Calculated properties

formula	space group	case	functional	mean atomic volume [Å³/atom]	observed
ZrTa2Si6	C222	-	r²SCAN	15.1	-
TlTaXeCl6	F-43m	-	r2SCAN+rVV10	29.8	-
BaSrTi2O6	Fm-3m	-	r²SCAN	12.3	-
CsBaSb	Pnma	-	r2SCAN+rVV10	47.2	-
rhombohedral B2O3	R-3c	-	PBE	6.3	B2O3 (P3121): volume = 9.05 Å³/atom (diffraction)
rock-salt CuBr	-	-	r²SCAN	19.2	CuBr (F-43m): volume = 23.09 Å³/atom (diffraction)
hexagonal Mn-Co-Sn compound MnCoSn	P6_3/mmc	-	r²SCAN	15.0	-
monoclinic hafnium zirconium bromide (HfZrBr4)	Pm	-	r2SCAN+rVV10	24.5	-
hexagonal Co2Ge	P6_3/mmc	-	r²SCAN	11.5	-
B1 BaSe	-	-	r²SCAN	36.7	volume = 35.94 Å³/atom (diffraction)
Cs2HgSnF6	Fm-3m	-	r²SCAN	23.4	-
Cs3BaF5	P2/m	-	r²SCAN	26.3	-
SrF	Fm-3m	-	PBE	22.4	-
PtGaAl	F-43m	-	PBEsol	17.1	-
BeTiN2	P3m1	-	r2SCAN+rVV10	8.8	-
Zr2Co	I4/mcm	no spin	r²SCAN	18.4	Zr2Co (I4/mcm): volume = 18.62 Å³/atom (diffraction)
tetragonal SrCa2H4Te	P4/mmm	-	r²SCAN	18.1	-
NbPSe3	R-3	-	r2SCAN+rVV10	22.1	-
tetragonal rubidium lithium copper sulfide (RbLiCu2S3)	P4_2/mmc	-	r²SCAN	19.9	-
tetragonal lead mercury cadmium fluoride (PbHg2CdF6)	P4/nmm	-	r²SCAN	16.3	-
monoclinic cobalt chloride (CoCl2)	P2_1/c	-	PBE	18.6	CoCl2 (R-3m): volume = 21.09 Å³/atom (diffraction)
orthorhombic GeNF	Pca2_1	-	r2SCAN+rVV10	12.5	-
cubic manganese cobalt germanide (Mn5Co8Ge3)	Pm-3m	-	r²SCAN	11.5	-
monoclinic AlB3O6	P2_1/c	-	r2SCAN+rVV10	9.1	-